Computed values

[PBEsol] Cu2Ca2AsSb (P-6m2), biaxially strained by +2.4% in the (10-10) plane: V/N = 21.7 Å³ per atom
[HSE06] Li2MgSnSe4 (P2/m): V/N = 20.8 Å³ per atom
[r2SCAN] ZnCdSi2SbP3 (P1), under an applied pressure of 8 GPa: V/N = 20.2 Å³ per atom
[rVV10] SiS2F5 (C2/m): V/N = 14.7 Å³ per atom
[r2SCAN] Al2GaP2As (I-4m2): V/N = 21.2 Å³ per atom
[PET-OMAD-S (machine-learned potential)] Ga3Cu2 (P-3m1), ε_[0001] = +1.5%, uniaxial: V/N = 15.0 Å³ per atom
[PBEsol] bismuth(III) oxide (R-3c): V/N = 15.9 Å³ per atom; vs observed: Bi2O3 (P-421c): volume = 16.91 Å³/atom (diffraction)
[rMS-RPBEl] La2Cs2SSe3 (P3m1), biaxially strained by +0.75% in the (0001) plane: V/N = 37.1 Å³ per atom